PET-OMAD-S (machine-learned potential) gives HfNb2Mo5 (I4/mmm) a volume of 16 Å³ per atom.
HSE06 gives orthorhombic Zr₂NbCo₂ (Immm) ((001) biaxial strain, ε = +3.6%) a volume of 17 Å³ per atom.
PET-OMat-S (machine-learned potential) gives orthorhombic NbIn₃ (Fmmm) a volume of 21 Å³ per atom.
PET-OMAD-S+D3(BJ) (machine-learned potential) gives rhombohedral Ga₂SeS (R3m) ((0001) biaxial strain, ε = +2%) a volume of 22 Å³ per atom.
r²SCAN gives trigonal Zn₂SiO₄ (P3̄m1) a volume of 11 Å³ per atom. In experiments on Zn2SiO4 (R-3), the volume is 12.46 Å³/atom (diffraction).
HSE06 gives monoclinic MgCd₄Se₃S₂ (C2) a volume of 27 Å³ per atom.
r²SCAN gives tetragonal Zr₄CuGa (I422) a volume of 20 Å³ per atom.
GGA-PBEsol predicts that A15 Mo₃Sn (Pm3̄n) ((110) biaxial strain, ε = -0.8%) has a volume of 16 Å³ per atom.
BEEF-vdW gives trigonal TiPt₂S₂Se₄ (P3m1) (under 1 GPa pressure) a volume of 22 Å³ per atom.
r²SCAN gives cubic HfPtNiIn (F4̄3m) a volume of 17 Å³ per atom.
GGA-PBEsol gives monoclinic Ga₂Al₂As₃Sb (C2) ((001) biaxial strain, ε = -1%) a volume of 24 Å³ per atom.
r²SCAN predicts that trigonal ScGaAl₂N₄ (P3m1) (under 6 GPa pressure) has a volume of 11 Å³ per atom.
r2SCAN+SOC predicts that Na2CaSnBr6 (R3) has a volume of 32 Å³ per atom.
HSE06 predicts that tetragonal Ag₄TeSe₅ (I4/m) has a volume of 22 Å³ per atom.
GGA-PBEsol gives Pd2In3 (P-3m1) (-2.4% biaxial strain in the (0001) plane) a volume of 19 Å³ per atom.
MACE-MPA-0 (machine-learned potential) gives monoclinic CdSbP (C2) (uniaxial strain ∥ [100]: +0.5%) a volume of 28 Å³ per atom.
LDA gives tetragonal TiSiO₄ (I4̄) ((001) biaxial strain, ε = +3%) a volume of 20 Å³ per atom.
PET-OMAD-S (machine-learned potential) gives monoclinic AgAu₂Cu₂ (C2/m) a volume of 15 Å³ per atom.
BEEF-vdW predicts that monoclinic Sr₂CaPbTe₄ (P2/m) has a volume of 37 Å³ per atom.
vdW-DF2 predicts that tetragonal Nb₈Ag (I4/mmm) has a volume of 19 Å³ per atom.
r2SCAN+D3(BJ) gives orthorhombic YSeO (Cmce) a volume of 18 Å³ per atom.
SevenNet-l3i5 (machine-learned potential) predicts that YTeO (Cmce) has a volume of 21 Å³ per atom.
r2SCAN+D3(BJ) predicts that WMo3SSe7 (P3m1) (at 1.5 GPa) has a volume of 20 Å³ per atom.
MACE-MPA-0 (machine-learned potential) predicts that Ba3La (I4/mmm) has a volume of 53 Å³ per atom.